| crystal | symmetry | case | experiment | theory | remark | result |
|---|---|---|---|---|---|---|
| C₂GePb₃ | P3m1 | - | - | DFT (PBEsol) | - | density of electronic states g(E) within roughly 0.4 eV on either side of the Fermi level 0.353 states/eV per atom |
| PbTiN2 | P-6m2 | - | - | r2SCAN meta-GGA | - | atomic volume 15.1 Å³/atom |
| AsLiO₂ | R3̄m | - | - | DFT (PBE) | - | elastic tensor component C13 43.37 GPa; elastic tensor component C33 150.1 GPa; elastic tensor component C44 31.93 GPa; isotropic Poisson ratio (VRH) 0.297; longitudinal sound velocity vl (polycrystalline) 5.998 km s⁻¹; aggregate shear-wave velocity VS 3.220 km s⁻¹ |
| AgH₂Li | R3̄m | - | - | DFT (PBEsol) | - | theoretical density 4.792 g/cm³; mean nearest-neighbor separation 1.750 Å; lattice parameter a 3.054 Å; length of lattice vector c 15.03 Å; average distance from the H site to its 4 nearest neighbors 1.880 Å |
| fluorite-type Ga₂Pt | - | - | volume 17.21 Å³/atom (diffraction) | PET-OMat-S (machine-learned potential) | - | atomic volume 18.2 Å³/atom |
| CaCu5-type Cu₅Gd | - | - | a = 5.01, c = 4.12 Å (diffraction) | DFT (PBEsol) | - | theoretical density 9.099 g/cm³; mean nearest-neighbor separation 2.543 Å; lattice parameter a 4.982 Å; length of lattice vector c 4.032 Å; d_avg (Cu site to first-shell neighbours) 2.481 Å |
| H₈PbSn | Amm2 | - | - | rev-vdW-DF2 | - | ΔHf 0.17 eV per atom |
| Co₃Fe₄Pt | P4/mmm | - | - | DFT (PBEsol) | - | density of electronic states g(E) within roughly 0.2 eV on either side of the Fermi level 0.709 states/eV per atom; spin polarization near EF -54.09 %; largest on-site spin moment 2.789 μB |
| Ge₅Si₄Ta | Cm | - | - | PET-OMat-S (machine-learned potential) | - | frequency of the lowest Γ-point optical mode (negative values denote imaginary frequencies) 22.31 cm^-1 |
| CrCuSe₂ | R3̄m | - | - | DFT (PBE) | - | density of electronic states g(E) within roughly 0.2 eV on either side of the Fermi level 0.238 states/eV per atom; mean magnitude of the group velocity on the Fermi surface 4.053 10⁵ m/s; spin polarization near EF 72.03 %; largest on-site spin moment 2.923 μB |
| SrPbSn2O6 | Pmm2 | - | - | DFT (PBEsol) | - | bulk modulus K 145 GPa |
| Ga4Te2SeS | - | sheet | - | r2SCAN meta-GGA | - | calculated E_gap 1.40 eV |
| O₄TaV | I4₁md | -1% biaxial strain in the (001) plane | - | DFT-LDA | - | net spin moment 0.33 μB/atom |
| HfMoS₄ | Pm | - | - | DFT (PBE) | - | density of electronic states g(E) within roughly 0.2 eV on either side of the Fermi level 0.547 states/eV per atom |
| HfSe₄Sn | - | freestanding sheet, +0.5% biaxial strain in its plane | - | CHGNet 0.3.0 (machine-learned potential) | - | E_strained − E_unstrained 0.155 meV/atom; mean in-plane 2D stress (positive = tensile) 0.107 N/m |
| Co4GeSn | P-6m2 | - | - | r2SCAN meta-GGA | - | net spin moment 0.75 μB/atom |
| Cu₂FeSe₃ | P6̄m2 | - | - | DFT (PBE) | not the ground state | density of electronic states g(E) within roughly 0.4 eV on either side of the Fermi level 0.682 states/eV per atom; spin polarization near EF -52.95 %; largest on-site spin moment 2.858 μB |
| ordered Na₀.₅Li₀.₅S | P6₃/mmc | +1.5% biaxial strain in the (0001) plane | - | WC | - | electron effective mass m* 0.40 m0 |
| ordered In₀.₇₅Ga₀.₂₅Se₀.₇₅S₀.₂₅ | P3m1 | +2.4% uniaxial strain along [11-20], other dimensions held | - | PBE+D3(BJ) | doubtful: the gap is so narrow that the bands may be inverted | electron effective mass m* 0.06 m0 |
| B₂FeNi | I4̄m2 | -3.6% biaxial strain in the (001) plane, other dimensions held | - | DFT (PBE) | - | density of electronic states g(E) within roughly 0.2 eV on either side of the Fermi level 0.575 states/eV per atom; spin polarization near EF -32.82 %; largest on-site spin moment 0.998 μB; E_strained − E_unstrained 43.96 meV/atom; average in-plane stress (tensile positive) -26.52 GPa |
| rock salt SrTe | Fm3̄m | - | a = 6.66 Å (NaCl type, 298 K), density 4.83 g/cm³ (rock-salt) | DFT (PBE) | - | lattice parameter a 6.723 Å; theoretical density 4.704 g/cm³; mean nearest-neighbor separation 3.362 Å; shortest Sr–neighbor distance in the first coordination shell 3.362 Å; distance from Sr to its farthest first-shell neighbor 3.362 Å |
| K2FeGaF7 | Imma | - | - | r2SCAN meta-GGA | - | net spin moment 0.00 μB/atom |
| ordered Mg₀.₄Zn₀.₆O | Imm2 | +1.2% biaxial strain in the (010) plane | - | DFT (PBEsol) | - | atomic volume 12.0 Å³/atom |
| Co₂Mo | Fd3̄m | +2.4% biaxial strain in the (001) plane | - | rev-vdW-DF2 | - | density of electronic states g(E) within roughly 0.2 eV on either side of the Fermi level 1.713 states/eV per atom; spin polarization near EF -21.67 %; largest on-site spin moment 0.613 μB |
| Ba₂HfO₆Pb | P4/mmm | - | - | DFT (PBEsol) | doubtful | hole effective mass (harmonic mean over directions) 0.690 m0 |
| O₆Sr₂VZr | P4/mmm | +4.5% biaxial strain in the (001) plane | - | PET-OMat-S (machine-learned potential) | - | E_strained − E_unstrained 45.60 meV/atom; average in-plane stress (tensile positive) 11.04 GPa |
| NbSiC2 | P63mc | - | - | PET-OMat-S (machine-learned potential) | - | ΔHf 0.14 eV per atom |
| Co₅FeMnPt | Pmmm | -1% uniaxial strain along [010] | - | DFT (PBE) | - | net spin moment 1.76 μB/atom |
| FeNi₂ | Fmmm | - | - | DFT (PBEsol) | - | density of electronic states g(E) within roughly 0.4 eV on either side of the Fermi level 1.009 states/eV per atom; spin polarization near EF -42.20 %; largest on-site spin moment 2.558 μB |
| MoReSe₄ | P6̄m2 | on the lattice of MoReS4 | - | PW91 | - | density of electronic states g(E) within roughly 0.2 eV on either side of the Fermi level 0.446 states/eV per atom |
| AlAs₄B₃ | P4̄3m | - | - | GFN1-xTB (tight binding) | doubtful: the gap is so narrow that the bands may be inverted | hole effective mass (harmonic mean over directions) 0.155 m0 |
| MoSe₂ | - | freestanding sheet | - | DFT (PBEsol) | - | lattice parameter a 3.265 Å; mean nearest-neighbor separation 2.516 Å; height difference Δz between the highest and lowest atoms 3.331 Å |